First-principles data

According to HSE06, KTaO3 (Pm-3m) has a calculated lowest direct bandgap of 4.23 eV. When it is measured, the smallest direct gap is 4.35 eV (single crystal, spectroscopic ellipsometry). At the HSE06 level, Al2Cr2V2O9 (P-3c1) shows a calculated lowest direct bandgap of 3.12 eV, a volumetric mass density of 4.76 g/cm3 and a ΔE vs. competing phases of 28 meV/atom. According to HSE06, MgIn2S4 (Imma) has a calculated lowest direct bandgap of 2.04 eV. According to HSE06, BaCuScSe3 (Cmcm) has a calculated lowest direct bandgap of 1.75 eV and a calculated band gap including spin-orbit coupling of 1.37 eV. According to HSE06, PbTiSnO6 (Pca21) has a calculated lowest direct bandgap of 2.60 eV and a calculated band gap including spin-orbit coupling of 2.60 eV. According to HSEsol, SrSc2Se4 (P2/m) has a calculated lowest direct bandgap of 1.48 eV, a volumetric mass density of 4.44 g/cm3 and a ΔE vs. competing phases of 34 meV/atom. According to HSE06, Cu2BeSiSe2S2 (C2) has a calculated lowest direct bandgap of 2.79 eV, a calculated band gap including spin-orbit coupling of 2.77 eV and a ΔE vs. competing phases of 13 meV/atom. At the HSE06 level, Pb3O4 (Pbam) shows a calculated lowest direct bandgap of 2.65 eV, a volumetric mass density of 9.31 g/cm3 and a ΔE vs. competing phases of 54 meV/atom. When Pb3O4 (minium, P42/mbc) is measured, the density is 9.07 g/cm³ (298 K). According to HSE06, Al4CO4 (Cmc21) has a calculated lowest direct bandgap of 4.98 eV. According to HSE06, La2CeYTi2O10 (Pm) has a calculated lowest direct bandgap of 2.88 eV. At the HSE06 level, TiOI2 (Cmc21) shows a calculated lowest direct bandgap of 2.90 eV and a calculated band gap including spin-orbit coupling of 2.73 eV. At the HSE06 level, CdZnSn2N4 (Pmn21) shows a calculated lowest direct bandgap of 0.88 eV and a calculated band gap including spin-orbit coupling of 0.88 eV. At the HSE06 level, Er6MgGe2S14 (P3) (remark: 4f levels left out) shows a calculated lowest direct bandgap of 3.03 eV and a calculated band gap including spin-orbit coupling of 3.00 eV. According to HSE06, LuWN3 (C2/c) has a calculated lowest direct bandgap of 3.21 eV and a calculated band gap including spin-orbit coupling of 3.15 eV. At the HSE06 level, La3Mg3HfTaO12 (Ia-3) shows a calculated lowest direct bandgap of 5.98 eV. According to HSE06+D3, Sb8Se9S3 (P-1) has a calculated lowest direct bandgap of 1.49 eV, a calculated band gap including spin-orbit coupling of 1.34 eV, a volumetric mass density of 5.89 g/cm3 and a ΔE vs. competing phases of 4 meV/atom. According to HSE06, MgAl2S4 (Pnma) has a calculated lowest direct bandgap of 4.10 eV, a volumetric mass density of 2.56 g/cm3 and a ΔE vs. competing phases of -32 meV/atom. In the lab, MgAl2S4 (Pnma) shows a band gap of 4.33 eV (single crystal, 13 K, optical absorption). At the r2SCANh level, orthorhombic BeSiN2 shows a calculated lowest direct bandgap of 6.72 eV and a volumetric mass density of 3.26 g/cm3. In experiments on it, the density is 3.24 g/cm³ (298 K, X-ray). According to PBE0, ThHf2O6 (P-31m) has a calculated lowest direct bandgap of 6.95 eV, a calculated band gap including spin-orbit coupling of 6.91 eV, a volumetric mass density of 8.97 g/cm3 and a ΔE vs. competing phases of 104 meV/atom. At the HSE06 level, Gd2Si2O7 (P-1) shows a calculated lowest direct bandgap of 6.50 eV and a calculated band gap including spin-orbit coupling of 6.25 eV. According to HSE06, TaNbO5 (I41md) has a calculated lowest direct bandgap of 3.71 eV and a calculated band gap including spin-orbit coupling of 3.10 eV. According to HSE06+D3, Li2CdSiTe3Se (Cm) has a calculated lowest direct bandgap of 2.18 eV, a calculated band gap including spin-orbit coupling of 1.99 eV, a volumetric mass density of 4.79 g/cm3 and a ΔE vs. competing phases of 29 meV/atom. According to HSE06, BiRhTeO6 (P-31c) has a calculated lowest direct bandgap of 2.71 eV. According to HSE06, Li2BeGeSe4 (Pmn21) has a calculated lowest direct bandgap of 2.21 eV and a calculated band gap including spin-orbit coupling of 2.00 eV.